Calculated properties

At the HSE06@PBE level, Te substituting for I in BiSeI (Pnma) (1 in 8) shows a computed width of the largest electronic gap close to EF of 0.978 eV, a computed ε(lowest unoccupied) − ε(highest occupied) of 0.685 eV, a total spin magnetic moment of the cell of 1 Bohr magnetons and a highest spin moment of any atom of 0.291 Bohr magnetons. As measured, undoped BiSeI (Pnma) has an optical gap of 1.28 eV (optical absorption).
According to DFT-PBEsol, C substituting for N (next to 4 Si) in GeSi5N8 (R-3m) (12.5% C) has a computed width of the largest electronic gap close to EF of 0.926 eV and a computed ε(lowest unoccupied) − ε(highest occupied) of 0.000 eV.
At the DFT (LDA) level, ReKO4 (C2/c, No. 15) shows a computed width of the largest electronic gap close to EF of 3.972 eV and a computed ε(lowest unoccupied) − ε(highest occupied) of 3.972 eV.
At the DFT-PBE level, an atomically thin sheet of Ti2N2ClBr shows a computed width of the largest electronic gap close to EF of 0.585 eV and a computed ε(lowest unoccupied) − ε(highest occupied) of 0.585 eV.
According to rVV10, Al16GeP15 (I-43m, No. 217) has a computed width of the largest electronic gap close to EF of 1.296 eV and a computed ε(lowest unoccupied) − ε(highest occupied) of 0.000 eV.
According to DFT-PBEsol, a Co-on-Ni substitution in half-Heusler NiTiSi (on 1 of 8 sublattice sites) has a computed width of the largest electronic gap close to EF of 0.800 eV and a computed ε(lowest unoccupied) − ε(highest occupied) of 0.000 eV.
At the HSE06@PBE level, Ga2SbP (P-4m2) shows a computed width of the largest electronic gap close to EF of 0.773 eV and a computed ε(lowest unoccupied) − ε(highest occupied) of 0.773 eV.
At the DFT-PBEsol level, a neutral P-site vacancy (site 1 of 5) in GaIn4P5 (Cm, No. 8) (supercell of 30 atoms) shows a computed width of the largest electronic gap close to EF of 0.285 eV and a computed ε(lowest unoccupied) − ε(highest occupied) of 0.000 eV. When undoped Ga0.2In0.8P (alloy, F-43m) is measured, the band gap is 1.54 eV (single crystal, 300 K, direct, absorption).
According to hybrid DFT (HSE06), a neutral S vacancy (site 2 of 2) in Cd3ZnS3Se (Ima2) (32-atom cell) has a computed width of the largest electronic gap close to EF of 2.166 eV and a computed ε(lowest unoccupied) − ε(highest occupied) of 2.166 eV.
According to DFT (r2SCAN), a neutral Zn-on-Te antisite defect in Zn2STe (R3m, No. 160) (supercell of 28 atoms) has a computed width of the largest electronic gap close to EF of 0.788 eV and a computed ε(lowest unoccupied) − ε(highest occupied) of 0.788 eV. Measurements on undoped ZnS0.5Te0.5 (alloy) find a band gap of 2.36 eV.
At the DFT-PBE level, a neutral Hg-site vacancy (site 3 of 3) in SnHg4GeSe8 (C2, No. 5) (supercell of 28 atoms) shows a computed width of the largest electronic gap close to EF of 0.409 eV and a computed ε(lowest unoccupied) − ε(highest occupied) of 0.409 eV.
According to PBE+D3(BJ), a neutral P-site vacancy (site 2 of 6) in Al5InP6 (P3m1, No. 156) (supercell of 48 atoms) (remark: doubtful: the moment doesn't fit the electron count, so bands are partly filled on this k-mesh) has a computed width of the largest electronic gap close to EF of 0.254 eV and a computed ε(lowest unoccupied) − ε(highest occupied) of 0.000 eV.
According to HSE06@PBE, Pb6SeTe5 (P2/m, No. 10) has a computed width of the largest electronic gap close to EF of 0.753 eV and a computed ε(lowest unoccupied) − ε(highest occupied) of 0.753 eV.
At the DFT (r2SCAN) level, Se substituting for As in In2PAs (R3m) (1 in 7) shows a computed width of the largest electronic gap close to EF of 0.455 eV and a computed ε(lowest unoccupied) − ε(highest occupied) of 0.000 eV.
According to WC, a Hf-on-La substitution in LiLaOS (P4/nmm, No. 129) (x_Hf = 25%) has a computed width of the largest electronic gap close to EF of 2.441 eV and a computed ε(lowest unoccupied) − ε(highest occupied) of 0.000 eV.
According to PW91, a N-on-O substitution (4-fold site) in Li2GeO3 (Cmc21, No. 36) (on 1 of 18 sublattice sites) has a computed width of the largest electronic gap close to EF of 1.992 eV and a computed ε(lowest unoccupied) − ε(highest occupied) of 0.681 eV. When undoped Li2GeO3 (Cmc21) is measured, the optical gap is 6.0 eV.
At the PBE+D3 level, a neutral Se-on-S antisite defect (site 4 of 4) in SnSSe (P3m1, No. 156) (supercell of 36 atoms) shows a computed width of the largest electronic gap close to EF of 0.393 eV and a computed ε(lowest unoccupied) − ε(highest occupied) of 0.393 eV. In experiments on SnSSe (alloy, P-3m1), the band gap is 1.59 eV (nanostructure, diffuse reflectance).
At the LAK level, a Pb-on-Al substitution in AlScSe3 (P3m1, No. 156) (on 1 of 7 sublattice sites) shows a computed width of the largest electronic gap close to EF of 2.134 eV and a computed ε(lowest unoccupied) − ε(highest occupied) of 0.000 eV.
At the DFT (r2SCAN) level, SnSi3 (P-4m2, No. 115) shows a computed width of the largest electronic gap close to EF of 0.385 eV and a computed ε(lowest unoccupied) − ε(highest occupied) of 0.385 eV.
At the LAK level, a Cd-on-Bi substitution (3-fold site) in GaInBi2O6 (R3, No. 146) (on 1 of 6 sublattice sites) shows a computed width of the largest electronic gap close to EF of 2.522 eV and a computed ε(lowest unoccupied) − ε(highest occupied) of 0.000 eV.
According to PBE+D3, a neutral Al-site vacancy in Al4ZnMgO8 (F-43m, No. 216) (supercell of 28 atoms) has a computed width of the largest electronic gap close to EF of 3.825 eV and a computed ε(lowest unoccupied) − ε(highest occupied) of 0.000 eV.
At the DFT-PBEsol level, a neutral Ge-on-Sn antisite defect in SnGeO4 (Cmmm, No. 65) (supercell of 24 atoms) shows a computed width of the largest electronic gap close to EF of 0.688 eV and a computed ε(lowest unoccupied) − ε(highest occupied) of 0.688 eV.
At the PBE+D3(BJ) level, MgCd4ZnSe6 (Pm) shows a computed width of the largest electronic gap close to EF of 0.980 eV and a computed ε(lowest unoccupied) − ε(highest occupied) of 0.980 eV.
According to hybrid DFT (HSE06), a neutral O-site vacancy (site 2 of 4) in ZrHfO4 (Pmmn, No. 59) (supercell of 48 atoms) has a computed width of the largest electronic gap close to EF of 3.438 eV and a computed ε(lowest unoccupied) − ε(highest occupied) of 2.079 eV.